* tetragonal HfO2 (1 0 1), slab thickness = 8.8 Å: r2SCAN+D3(BJ)-ATM calculated minimum direct band gap 4.975 eV [experimental value: bulk HfO2 (phase not stated): smallest direct gap = 5.9 eV]
* ZrS2I2 (P-1, No. 2), atomically thin sheet, 1L nanosheet: HSE06+D3 calculated minimum direct band gap 2.424 eV
* Li2TaO3 (C2/m), (010) surface, 8.8 Å film: HSE06 calculated minimum direct band gap 2.696 eV
* eta-UO3: HISS calculated minimum direct band gap 5.064 eV [experimental value: UO3 (P21): band gap = 2.17 eV (experimental value quoted from Idriss)]
* SnPt3S2Se6 (Pm, No. 6): HSE06+D3 calculated minimum direct band gap 1.346 eV
* RuPS (P2_1/c, No. 14): HSE06 calculated minimum direct band gap 1.917 eV
* ordered SrSe0.8Te0.2 (I4/m, No. 87): HSEsol calculated minimum direct band gap 3.164 eV, m_h* (harmonic average over directions) 0.415 mₑ
* CsTlF2 (C2/m): HSE06 calculated minimum direct band gap 4.910 eV